{"compound": "MnCo2Te", "space_group": "Fm-3m", "method": "r²SCAN", "atomic volume [Å3/atom]": 13.9}
{"compound": "LiMn3S4", "space_group": "I-42m", "method": "r²SCAN", "site magnetic moment (max.) [μ_B]": 3.96, "μ0M [T]": 0.00, "absolute DOS spin polarization at EF [%]": 0.0, "energy change from FM to the most stable non-FM ordering [meV per magnetic atom]": -46}
{"compound": "MnFeIrO6", "space_group": "P4_2nm", "method": "r²SCAN", "site magnetic moment (max.) [μ_B]": 3.67, "μ0M [T]": 0.78, "absolute DOS spin polarization at EF [%]": 100, "energy change from FM to the most stable non-FM ordering [meV per magnetic atom]": 9.9}
{"compound": "sodium tetrahydridogallate (NaGaH4)", "space_group": "C222_1", "method": "HSE06", "computed smallest valence-to-conduction band separation at the same k-point [eV]": 5.81}
{"compound": "Si2O(SO4)3", "space_group": "P6_322", "method": "r²SCAN", "E_f [eV/atom]": -1.75}
{"compound": "LiIr2O3(OH)3", "space_group": "Cm", "method": "r2SCAN+D4", "atomic volume [Å3/atom]": 9.4}
{"compound": "NbSCl", "space_group": "P2_1/m", "method": "r2SCAN+rVV10", "atomic volume [Å3/atom]": 20.6}
{"compound": "CoMnF6", "space_group": "R-3", "method": "r2SCAN+U", "site magnetic moment (max.) [μ_B]": 2.62, "μ0M [T]": 0.74, "energy change from FM to the most stable non-FM ordering [meV per magnetic atom]": 2}
{"compound": "barium zirconium borate (BaZr(BO3)2)", "space_group": "R-3", "method": "HSE06", "atomic volume [Å3/atom]": 13.2, "lab value": "BaZr(BO3)2 (R3c): volume = 13.07 Å³/atom (diffraction)"}
{"compound": "LiNiI3", "space_group": "R3c", "method": "r²SCAN", "net spin moment [μB per atom]": 0.00}
{"compound": "Cs2NaGaH6", "space_group": "Fm-3m", "method": "PBEsol", "E_f [eV/atom]": -0.19}
{"compound": "Fe3Zn", "space_group": "Pm-3n", "method": "PBE", "atomic volume [Å3/atom]": 12.2}